First-principles data

Within EAM (force field), TiPtCo₂ (space group P2₁/m) is found to have a volume of 13.4 Å³/atom.

Within DFT (PBEsol), CuAl₂NSe₂ (space group I4̄m2) is found to have a volume of 16.9 Å³/atom.

tetragonal rutile SnO₂ was studied in PET-MAD-S 1.6 (machine-learned potential), where its volume equals 12.1 Å³/atom. As measured, SnO2 (P42/mnm) has a volume of 11.92 Å³/atom (diffraction).

Within DFT (r2SCAN), Rh₆SnPb (space group C2/m) (C2/m order) is found to have a volume of 15.4 Å³/atom.

Within PET-MAD-S 1.6 (machine-learned potential), InYS₂ (space group Cmme) is found to have a volume of 22.9 Å³/atom.

Within vdW-DF3-opt1, Ca3Ga2O6 (space group I4/mmm) is found to have a volume of 12.2 Å³/atom.

Within MACE-MPA-0+D3(BJ) (machine-learned potential), SrNiTeO₆ (space group P312) is found to have a volume of 13.3 Å³/atom.

Within hybrid DFT (HSE06), Mg₄SSe₃ (space group Amm2) (+2.4% biaxial strain in the (001) plane) is found to have a volume of 25.6 Å³/atom.

Within r2SCAN+D4, C₂H₈ClN₅O (space group P1̄) is found to have a volume of 9.4 Å³/atom. In the lab, C2H8ClN5O (P-1) shows a volume of 9.67 Å³/atom (120 K, diffraction).

SnSi₃O₆ (space group R3) (R3 order with 50% unlike pairs) was studied in rev-vdW-DF2, where its volume equals 12.7 Å³/atom.

TaCu₈ (space group I4/mmm) was studied in DFT (r2SCAN), where its volume equals 12.4 Å³/atom.

InSnBi (space group Pnma) was studied in DFT (r2SCAN), where its volume equals 29.4 Å³/atom.

Within CHGNet 0.3.0 (machine-learned potential), CdGd₃O (space group R3̄m) (-3% uniaxial strain along [0001]) is found to have a volume of 23.6 Å³/atom.

Within DFT (r2SCAN), Be₂Cd₂Se₃Te (space group C2) is found to have a volume of 23.6 Å³/atom.

Co₂Pt₂Ni₃ (space group R3̄m) (-3.6% uniaxial strain along [1-100]) was studied in EAM (force field), where its volume equals 11.9 Å³/atom.

Within DFT (PBEsol), HfTi₂PdNi₃P₄ (space group Pm) (+1% biaxial strain in the (001) plane) is found to have a volume of 14.1 Å³/atom.

Be₂Cl₃I (space group Cm) was studied in PBEsol+D3(BJ), where its volume equals 23.9 Å³/atom.

Within PET-MAD-S 1.6 (machine-learned potential), Li₂ZnSiS₄ (space group I4̄) is found to have a volume of 19.3 Å³/atom.

Within SevenNet-l3i5 (machine-learned potential), Hf₄C₃ (space group R3̄m) is found to have a volume of 14.3 Å³/atom.

Sc₂Cu₆Ge (space group C2/m) (-1.5% uniaxial strain along [100]) was studied in DFT (PBEsol), where its volume equals 14.1 Å³/atom.

Within DFT (PBEsol), wurtzite LiCl is found to have a volume of 20.1 Å³/atom. Experimentally, LiCl (Fm-3m) has a volume of 17.00 Å³/atom (diffraction).

crystalline borazine (BNH₂) (at 1 GPa) was studied in r2SCAN+D4, where its volume equals 8.5 Å³/atom. Experimentally, BNH2 (P43212) at ambient pressure has a volume of 10.14 Å³/atom (diffraction).

Au₃In₄Sn (space group P4mm) was studied in optB88-vdW, where its volume equals 23.7 Å³/atom.

Within DFT (PBEsol), AgZn₂GaO₄ (space group C2) (remark: doubtful: it relaxed to a cell whose proportions differ from the given one's by over 8%) is found to have a volume of 12.6 Å³/atom.

SrCa₄Ag₅ (space group P4/mmm) (+1% biaxial strain in the (001) plane) was studied in DFT (PBEsol), where its volume equals 25.3 Å³/atom.

Within r2SCAN+D3(BJ)+SOC, O (space group Cmme) is found to have a volume of 11.8 Å³/atom.

Within DFT (PBEsol), Sc₂TaNbO₈ (space group Pnc2) (at 12 GPa) is found to have a volume of 10.9 Å³/atom.

Within DFT (r2SCAN), VB4 (space group Immm) is found to have a volume of 7.8 Å³/atom.

Rb2CdZnF6 (space group Fm-3m) was studied in DFT (r2SCAN), where its volume equals 15.5 Å³/atom.

Within DFT (PBEsol), ZrSiS₄ (space group I4₁/a) is found to have a volume of 18.4 Å³/atom.

Ag2SrCaMg2Si2N6 (space group C2) was studied in MACE-MPA-0+D3(BJ) (machine-learned potential), where its volume equals 12.6 Å³/atom.

Within hybrid DFT (HSE06), Ta3MoC4 (space group I4/mmm) is found to have a volume of 10.8 Å³/atom.